First-principles data

formula & space group & case & theory & remark & result & measured \\
\hline
Sn3ZnO4 & Pmm2 & - & PBEsol & - & hole effective mass (harmonic mean over directions) 0.564 m_e & - \\
1T-TiSe2 & - & +1% biaxial strain in the (0001) plane, other dimensions held & r2SCAN & - & DOS near EF (about ±0.2 eV) 0.225 states/eV per atom; average Fermi velocity 3.678 10⁵ m/s & - \\
TaNb3Si3Ge & Pm & - & r2SCAN & - & calculated electronic band gap 0.00 eV & - \\
cubic InP & F-43m & +1% biaxial strain in the (001) plane & LDA & without LO-TO splitting & highest phonon wavenumber at q = 0 (without LO–TO splitting) 305 cm⁻¹ & InP (F-43m): highest zone-centre phonon = 304 cm⁻¹ (at room temperature, by Raman scattering, on a single crystal) \\
tetragonal TiBaO3 & - & - & HSE06 & - & calculated smallest direct gap 3.647 eV & smallest direct gap = 3.13 eV (tetragonal, single crystal, 298 K, from k^2 extrapolation, optical absorption edge) \\
hcp Mg & - & +3% biaxial strain in the (10-10) plane & PBE+D3(BJ) & - & DOS near EF (about ±0.2 eV) 0.414 states/eV per atom; mean in-plane normal stress in the tension-positive convention 2.041 GPa & - \\
VHf4C5 & R-3m & - & SCAN & - & DOS near EF (about ±0.2 eV) 0.256 states/eV per atom & - \\
VTiHf2N4 & P4mm & at 8 GPa & r2SCAN & - & DOS near EF (about ±0.2 eV) 0.472 states/eV per atom & - \\
KSbN2O8 & R-3 & +3% biaxial strain in the (0001) plane & PBEsol0 & - & calculated electronic band gap 4.24 eV & - \\
ScSbSe3 & - & nanosheet & optB86b-vdW & - & calculated electronic band gap 1.16 eV & - \\
AlIn2ScO6 & R3 & - & MS2 & doubtful: it includes the strain energy of another functional's geometry & E_form -2.56 eV per atom & - \\
GaSb3N4 & P-43m & - & PET-OMAD-S (machine-learned potential) & - & lowest Γ-point phonon frequency excluding acoustic modes (imaginary reported as negative) -279.7 cm⁻¹ & - \\